Calculated properties

BeZnTeS [Pm]
functional: HISS+SOC
calculated E_gap: 2.24 eV

α-P2Zn, (001) plane strained biaxially by +3%, remaining dimensions unchanged
functional: HSE06
calculated E_gap: 2.20 eV
observed: unstrained P2Zn (P43212): band gap 2.1 eV (single crystal, indirect gap)

Al2BP3 [P3m1, trigonal], (0001)-plane biaxial strain: -1%
functional: HSE06
calculated E_gap: 1.67 eV

CaLa2O6V [R-3, rhombohedral]
functional: r²SCAN
calculated E_gap: 0.73 eV

Mo2S7SeW2 [P3m1, trigonal]
functional: HISS+SOC
calculated E_gap: 1.08 eV

TlPbBr3 [R3c]
functional: HSE06
calculated E_gap: 3.22 eV

Al4CuMg [C2/m, monoclinic]
functional: r²SCAN
calculated E_gap: 0.00 eV

C3GeZr2 [P3m1, trigonal]
functional: HSE06
calculated E_gap: 1.26 eV